| compound | symmetry | system | experiment | theory | remark | result |
|---|---|---|---|---|---|---|
| Sr3SnTi2O9 | #164 | - | - | MACE-MPA-0 (machine-learned potential) | - | bulk modulus K 161 GPa |
| MoSn | #198 | - | - | WC | - | calculated band-gap energy 0.00 eV |
| Li2Sn2C3 | #160 | - | - | PBE | doubtful: it includes the strain energy of another functional's geometry | ΔH_f 0.89 eV atom⁻¹ |
| LiScSTe | #25 | (001) plane strained biaxially by -3% | - | r2SCAN0 | doubtful: the step to a band edge, which was taken from another method's bands, may not hold here | calculated band-gap energy 1.51 eV |
| B1 LiCl | - | (001) plane strained biaxially by -1% | unstrained LiCl (Fm-3m): volume 17.00 Å³/atom (diffraction) | PET-MAD-S 1.6 (machine-learned potential) | - | atomic volume 16.6 Å³/atom |
| Sn3GeO8 | C2/m | - | - | PBEsol | - | hole effective mass (harmonic mean over directions) 1.419 m_e |
| ZrTiCo2As2 | P-4m2 | - | - | HSE03 | - | calculated band-gap energy 1.53 eV |
| Mg2Lu | #194 | - | - | PBEsol | - | ΔH_f 0.04 eV atom⁻¹ |